Simulation summary

| Formula | Symmetry | Case | Method | Remark | Top optical phonon [cm⁻¹] | experiment |
|---|---|---|---|---|---|---|
| orthorhombic BeCd2O3 | Imm2 | - | HSE06 | without LO-TO splitting | 767 | - |
| Zr5V | C2/m | - | r2SCAN | without LO-TO splitting | 208 | - |
| triclinic GaPSSe3 | P1 | - | r2SCAN | without LO-TO splitting | 507 | - |
| cubic LiYPdGe | F-43m | - | BEEF-vdW | without LO-TO splitting | 340 | - |
| CaMg2Pd3 | P4/mmm | - | r2SCAN | without LO-TO splitting | 286 | - |
| orthorhombic TaW3Ru2 | Cmmm | - | PET-OMat-S (machine-learned potential) | without LO-TO splitting | 216 | - |
| rhombohedral Sc2SnSb | R-3m | - | LDA | without LO-TO splitting | 254 | - |
| trigonal zinc sulphide | P3m1 | under biaxial strain of +2% in the (10-10) plane | Stillinger-Weber (force field) | without LO-TO splitting | 467 | unstrained ZnS (F-43m): highest zone-centre phonon = 277 cm⁻¹ (Raman scattering at room temperature) |
| rutile germania | P42/mnm | strained +3.6% in shear between [001] and [100] | rigid-ion Morse (force field) | without LO-TO splitting | 977 | unstrained GeO2 (rutile, P42/mnm): highest zone-centre phonon = 870 cm⁻¹ (B2g Raman) |
| YPd2Al | P63/mmc | +1.12% shear strain between [11-20] and [1-100] | HSE06 | without LO-TO splitting | 285 | - |
| monoclinic tin disulfide | P21 | - | PBEsol | without LO-TO splitting | 380 | SnS2 (P-3m1): highest zone-centre phonon = 339 cm⁻¹ (single crystal, room-temperature far-infrared reflectivity) |
| Zn3PtSn8 | Pm-3m | - | r2SCAN | without LO-TO splitting | 148 | - |
| rhombohedral thallium bismuth sulfide | R3m | - | PET-OMat-S (machine-learned potential) | without LO-TO splitting | 238 | - |
| rhombohedral AuAlSe2 | R-3m | - | PET-OMat-S (machine-learned potential) | without LO-TO splitting | 354 | - |
| BaTa2O6 | P4/mmm | - | MACE-MPA-0 (machine-learned potential) | without LO-TO splitting | 879 | - |
| trigonal HfTi3Ga2 | P-3m1 | - | MACE-MPA-0 (machine-learned potential) | without LO-TO splitting | 240 | - |